CaSnN2 in R-3m, No. 166, start: r²SCAN by G0W0 from r²SCAN -> minimum direct G0W0 band gap (r2SCAN starting point) 2.94 eV, lowest direct bandgap relative to the fundamental bandgap (one-shot GW from r2SCAN) 0.00 eV [experiment: band gap = 2.3 eV (UV-vis diffuse reflectance)]
Zr6Co16As7 in Fm-3m, No. 225 by a learned potential, at 300 K with vibrations, on a structure that the potential relaxed and DFT didn't -> mean atomic volume at room temperature from a machine-learned force field with lattice vibrations 13.13 A^3/atom
NbV2O7 in Pa-3, No. 205 by r2SCAN -> bulk modulus B 85 GPa
NbMoO4 in P2/c, No. 13 by r²SCAN+U -> largest site-resolved magnetic moment 1.74 μB, saturation magnetization 0.00 T, energy advantage of parallel spin alignment over the best alternative arrangement -62 meV per magnetic atom